| compound | space group | system | observed | method | remark | result |
|---|---|---|---|---|---|---|
| MgZnSSe | P3m1 | -1.2% biaxial strain in the (0001) plane | - | DFT-PBEsol | - | lattice parameter a 3.954 Å; unit-cell edge length c 6.564 Å; crystal density 3.750 g cm⁻³; avg. NN distance rNN 2.374 Å; shortest center-to-vertex distance in the Se coordination polyhedron 2.439 Å; largest Se–ligand distance in the first coordination shell 2.584 Å |
| Rb2S3 | Cmc21 | -1% biaxial strain in the (100) plane | Rb2S3 (Cmc21): a = 7.513, b = 10.375, c = 7.769 Å (diffraction, on the paper's own axes); unstrained Rb2S3 (Cmc21): density = 2.68 g/cm³ | DFT-PBE | - | lattice parameter a 7.618 Å; b 10.59 Å; unit-cell edge length c 7.860 Å; crystal density 2.798 g cm⁻³; avg. NN distance rNN 2.588 Å; shortest center-to-vertex distance in the Rb coordination polyhedron 3.267 Å |
| Pt₆Ge₂Si | P6̄2m | [11̄00] axis strained uniaxially by +1% | - | DFT (LDA) | - | lattice parameter a 6.629 Å; unit-cell edge length c 3.507 Å; crystal density 16.84 g cm⁻³; avg. NN distance rNN 2.461 Å; shortest center-to-vertex distance in the Ge coordination polyhedron 2.432 Å; largest Ge–ligand distance in the first coordination shell 2.727 Å |
| Co-Pd-Ni compound CoPd₂Ni | Cm | - | - | DFT-PBE | - | lattice parameter a 8.886 Å; b 2.691 Å; unit-cell edge length c 4.547 Å; crystal density 10.33 g cm⁻³; avg. NN distance rNN 2.558 Å; β angle of the conventional unit cell 102.4 deg |
| spinel In₂MnO₄ | - | - | a = 9.007 Å (powder) | PBE+U | - | lattice parameter a 9.172 Å |
| TaCr2 | P63/mmc | at 20 GPa | TaCr2 (C14, P63/mmc) at ambient pressure: density = 11.2 g/cm³; TaCr2 (C14, P63/mmc) at ambient pressure: a = 4.95 Å | DFT-PBEsol | - | lattice parameter a 4.731 Å; unit-cell edge length c 7.793 Å; crystal density 12.53 g cm⁻³; avg. NN distance rNN 2.479 Å; shortest center-to-vertex distance in the Cr coordination polyhedron 2.319 Å; largest Cr–ligand distance in the first coordination shell 2.412 Å |
| potassium iron aluminum oxide (KFe₃Al₈O₁₇) | Cm | - | - | PBE+U | - | lattice parameter a 9.958 Å; b 5.745 Å; unit-cell edge length c 12.12 Å; β angle of the conventional unit cell 105.8 deg |
| C1b MnNiSb | - | - | a = 5.93 Å (single crystal), density = 7530 kg/m³, or 7.53 g/cm³ (C1_b half-Heusler) | DFT-PBEsol | - | lattice parameter a 5.817 Å; crystal density 7.942 g cm⁻³; avg. NN distance rNN 2.519 Å |
| BVC2 | R3m | - | - | DFT-PBE | - | lattice parameter a 2.927 Å; unit-cell edge length c 14.53 Å; crystal density 3.962 g cm⁻³; avg. NN distance rNN 1.740 Å |
| MoReSe4 | - | sheet | - | DFT (LDA) | - | lattice parameter a 3.163 Å; b 5.616 Å; avg. NN distance rNN 2.484 Å; vertical distance between the top and bottom atoms 3.567 Å; shortest center-to-vertex distance in the Se coordination polyhedron 2.465 Å; largest Se–ligand distance in the first coordination shell 2.556 Å |
| ReNbS₂Se₂ | P6̄m2 | +1.5% (0001) biaxial strain | - | r2SCAN+D3(BJ) | - | lattice parameter a 3.400 Å; unit-cell edge length c 12.26 Å; crystal density 6.779 g cm⁻³; avg. NN distance rNN 2.501 Å; shortest center-to-vertex distance in the S coordination polyhedron 2.418 Å; largest S–ligand distance in the first coordination shell 2.418 Å |
| Pd3Ni5Si8 | Pm | -3% biaxial strain in the (010) plane | - | DFT-PBE | - | lattice parameter a 7.676 Å; b 3.547 Å; unit-cell edge length c 7.705 Å; crystal density 6.656 g cm⁻³; avg. NN distance rNN 2.317 Å; shortest center-to-vertex distance in the Si coordination polyhedron 2.258 Å |
| HfW2MoN4 | P-6m2 | +1.5% uniaxial strain along [0001] | - | DFT-PBEsol | - | lattice parameter a 2.862 Å; unit-cell edge length c 11.72 Å; crystal density 13.94 g cm⁻³; avg. NN distance rNN 2.174 Å; shortest center-to-vertex distance in the Hf coordination polyhedron 2.281 Å; largest Hf–ligand distance in the first coordination shell 2.281 Å |
| Ga₃P₂As | P3m1 | - | - | DFT-PBEsol | - | lattice parameter a 3.898 Å; unit-cell edge length c 9.552 Å; crystal density 4.572 g cm⁻³; avg. NN distance rNN 2.369 Å |
| Li4MgGeO4 | C2/m | at 2.5 GPa | - | DFT-PBEsol | - | lattice parameter a 11.29 Å; b 2.976 Å; unit-cell edge length c 5.561 Å; crystal density 3.467 g cm⁻³; avg. NN distance rNN 1.957 Å; shortest center-to-vertex distance in the Li coordination polyhedron 1.901 Å |
| Fe-Ni-Hg compound Fe₃Ni₄Hg | Pmmm | - | - | DFT-PBE | - | lattice parameter a 3.647 Å; b 3.724 Å; unit-cell edge length c 7.350 Å; crystal density 10.03 g cm⁻³; avg. NN distance rNN 2.509 Å; shortest center-to-vertex distance in the Fe coordination polyhedron 2.462 Å |
| ordered Hf₀.₅Ti₀.₅I₄ | P2 | [100] axis strained uniaxially by +1% | - | PBE+D3(BJ) | - | lattice parameter a 6.958 Å; b 8.205 Å; unit-cell edge length c 7.067 Å; crystal density 5.391 g cm⁻³; avg. NN distance rNN 2.710 Å; shortest center-to-vertex distance in the Ti coordination polyhedron 2.579 Å |
| Cs2TiGe3O9 | P63/m | +0.75% biaxial strain in the (0001) plane | unstrained Cs2TiGe3O9 (P63/m): a = 7.191, c = 10.36 Å (diffraction) | DFT-PBE | - | lattice parameter a 7.373 Å; unit-cell edge length c 10.51 Å; crystal density 4.535 g cm⁻³; avg. NN distance rNN 1.966 Å; shortest center-to-vertex distance in the O coordination polyhedron 1.743 Å; largest O–ligand distance in the first coordination shell 1.825 Å |
| R-Nb2O5 | C2/m | +1% biaxial strain in the (001) plane | unstrained Nb2O5 (phase not stated): density = 4.55 g/cm³ | DFT-PBE | doubtful: the pseudopotential, basis or grid may have caused an error | lattice parameter a 13.03 Å; b 3.873 Å; unit-cell edge length c 4.010 Å; crystal density 4.362 g cm⁻³; avg. NN distance rNN 1.857 Å; shortest center-to-vertex distance in the Nb coordination polyhedron 1.763 Å |
| tungsten vanadium chromium nitride (W₂VCrN₄) | Pmm2 | [100] axis strained uniaxially by +2% | - | DFT-PBE | - | lattice parameter a 2.861 Å; b 11.05 Å; unit-cell edge length c 4.808 Å; crystal density 11.51 g cm⁻³; avg. NN distance rNN 2.113 Å; shortest center-to-vertex distance in the N coordination polyhedron 2.075 Å |
| PbSc2ZrO6 | R32 | at 16 GPa | - | DFT-PBEsol | - | lattice parameter a 5.538 Å; unit-cell edge length c 13.03 Å; crystal density 6.971 g cm⁻³; avg. NN distance rNN 2.022 Å; shortest center-to-vertex distance in the Sc coordination polyhedron 1.989 Å; largest Sc–ligand distance in the first coordination shell 2.077 Å |
| cadmium mercury bismuth chloride (CdHgBiCl) | P3m1 | P = 0.5 GPa | - | DFT-PBE | - | lattice parameter a 4.926 Å; unit-cell edge length c 7.008 Å; crystal density 6.285 g cm⁻³; avg. NN distance rNN 2.766 Å |
| ordered HgSe₀.₂₅Te₀.₇₅ | P4̄3m | [111] axis strained uniaxially by -3.6% | - | DFT-PBE | - | lattice parameter a 6.529 Å; crystal density 7.552 g cm⁻³; avg. NN distance rNN 2.776 Å; shortest center-to-vertex distance in the Se coordination polyhedron 2.731 Å; mean transverse strain ε_trans 1.015 % |
| vanadium palladium phosphide (V₅Pd₉P₇) | Amm2 | - | - | DFT-PBE | - | lattice parameter a 3.576 Å; b 26.43 Å; unit-cell edge length c 6.313 Å |
| osmium silver sulfide (OsAgS₃) | R3c | - | - | DFT-PBE | - | lattice parameter a 6.293 Å; unit-cell edge length c 15.93 Å; crystal density 7.192 g cm⁻³; avg. NN distance rNN 2.352 Å; shortest center-to-vertex distance in the Ag coordination polyhedron 2.506 Å; largest Ag–ligand distance in the first coordination shell 2.608 Å |
| Ca-Ag-Zn compound CaAgZn | C2/m | -0.75% (001) biaxial strain | - | DFT-PBEsol | - | lattice parameter a 10.48 Å; b 4.518 Å; unit-cell edge length c 7.214 Å; crystal density 5.619 g cm⁻³; avg. NN distance rNN 2.766 Å; shortest center-to-vertex distance in the Ca coordination polyhedron 3.108 Å |
| ordered Hf₀.₅Ti₀.₅O₂ | Pc | [001] axis strained uniaxially by -1.5% | unstrained Hf0.5Ti0.5O2 (Pbcn): density = 7.21 g/cm³ | DFT-r2SCAN | - | lattice parameter a 4.860 Å; b 5.339 Å; unit-cell edge length c 4.920 Å; crystal density 7.578 g cm⁻³; avg. NN distance rNN 1.918 Å; shortest center-to-vertex distance in the Hf coordination polyhedron 2.040 Å |
| NiBaSTe | Pmm2 | - | - | DFT-PBEsol | doubtful | lattice parameter a 4.543 Å |
| ordered Sn₀.₅Si₁.₅GeC | P3m1 | +1% (0001) biaxial strain | - | DFT (LDA) | - | lattice parameter a 3.603 Å; unit-cell edge length c 23.84 Å; crystal density 4.613 g cm⁻³; avg. NN distance rNN 2.070 Å; shortest center-to-vertex distance in the Ge coordination polyhedron 2.286 Å; largest Ge–ligand distance in the first coordination shell 2.383 Å |
| ordered Ta₀.₅Nb₀.₅Co₂ | P6̄m2 | -1% (0001) biaxial strain | - | DFT-PBEsol | - | lattice parameter a 4.650 Å; unit-cell edge length c 7.714 Å; crystal density 11.72 g cm⁻³; avg. NN distance rNN 2.456 Å; shortest center-to-vertex distance in the Ta coordination polyhedron 2.723 Å; largest Ta–ligand distance in the first coordination shell 2.874 Å |
| ordered BaZr₀.₅Ti₀.₅O₃ | P4/mmm | -2.25% (001) biaxial strain | - | DFT-PBE | - | lattice parameter a 5.690 Å; unit-cell edge length c 4.213 Å; crystal density 6.206 g cm⁻³; avg. NN distance rNN 2.173 Å; shortest center-to-vertex distance in the Zr coordination polyhedron 2.072 Å; largest Zr–ligand distance in the first coordination shell 2.106 Å |
| niobium tungsten sulfide (NbW₃S₈) | P6̄m2 | -3% (0001) biaxial strain | - | PBE+D3(BJ) | - | lattice parameter a 3.092 Å; unit-cell edge length c 24.30 Å; crystal density 7.432 g cm⁻³; avg. NN distance rNN 2.402 Å; shortest center-to-vertex distance in the Nb coordination polyhedron 2.425 Å; largest Nb–ligand distance in the first coordination shell 2.425 Å |